Simulation summary

We ran r²SCAN+rVV10 on Ge1 Li1 Mg4 Pd4 Sb3 (space group #160) and found that its formation enthalpy is -0.62 eV per atom.
When ordered GaSb0.75As0.25 (space group #121) is calculated with r²SCAN+rVV10, the formation enthalpy is -0.25 eV per atom.
When ordered Rb0.5K0.5FeSiO4 (space group #4) is calculated with r²SCAN+U+rVV10, the formation enthalpy is -2.41 eV per atom.
We ran r²SCAN+U on Cu3 Ge4 O12 Sr1 (space group #204) and found that its formation enthalpy is -1.72 eV per atom.
We ran r2SCAN on Ba1 Cd4 Mg2 (space group #62) and found that its formation enthalpy is -0.22 eV per atom.
As measured, GaO(OH) (Pnma) has a formation enthalpy of -705.1 kJ/mol (powder, from solubility measurements and heat-capacity entropy). When beta-GaO(OH) is calculated with r2SCAN, the formation enthalpy is -1.70 eV per atom.
When O8 Pb1 Sn3 (space group #71) is calculated with r²SCAN+rVV10, the formation enthalpy is -1.71 eV per atom.
We ran r²SCAN+rVV10 on Ge1 Nb2 Te4 (space group #2) and found that its formation enthalpy is -0.55 eV per atom.
We ran r²SCAN+D4 on Hg1 N1 O2 (space group #14) and found that its formation enthalpy is -0.22 eV per atom.
When Fe5 O9 Ti1 (space group #9) is calculated with r2SCAN, the formation enthalpy is -1.97 eV per atom.
When NbNiTe2 (space group Pmna) is calculated with r²SCAN+rVV10, the formation enthalpy is -0.49 eV per atom.
Experiment gives SnSe (Pnma) a formation enthalpy of -0.448 eV/atom. When SnSe (space group P63mc) is calculated with HSE06, the formation enthalpy is -0.34 eV per atom.
When Ba1 Hg1 K2 Sb2 (space group #26) is calculated with r²SCAN+rVV10, the formation enthalpy is -0.75 eV per atom.
We ran r2SCAN on Ge1 Hf1 Nb1 O16 Sm1 Zr4 (space group #1) and found that its formation enthalpy is -3.40 eV per atom.
When Bi1 O2 (space group #15) is calculated with r2SCAN, the formation enthalpy is -1.10 eV per atom.
When Ga4O3(AsO4)2 (space group P1) is calculated with r²SCAN+D4, the formation enthalpy is -1.75 eV per atom.